LDA gives C18H10Cl2O2S2 (P-1) (at 4 GPa) a calculated smallest direct gap of 1.115 eV. In the lab, C18H10Cl2O2S2 (P-1) at ambient pressure shows an optical gap of 2.08 eV (295 K, optical spectroscopy).

SevenNet-l3i5 (machine-learned potential) gives orthorhombic Cd₄BeSe₃Te₂ (Imm2) a volume of 30 Å³ per atom.

EAM (force field) predicts that cubic Al (Fm3̄m) has a shear modulus (Hill average) of 25.66 GPa, a Young's modulus (Hill average) of 69.08 GPa, an elastic constant C11 of 104.6 GPa, an elastic constant C12 of 59.97 GPa, an elastic constant C44 of 28.16 GPa and a Poisson's ratio (Hill average) of 0.346. Experimentally, it has a shear modulus of 26 GPa (typical value), a Young's modulus of 71 GPa (face-centered cubic), a C11 of 112 GPa (single crystal, 293 K), a C12 of 62 GPa (fcc), a C44 of 28 GPa (single crystal, 300 K) and a Poisson's ratio of 0.35 (refined aluminium).

r2SCAN+D3(BJ) gives monoclinic SnWTa₂S₈ (Cm) (at 2 GPa) a calculated band gap of 0.0 eV.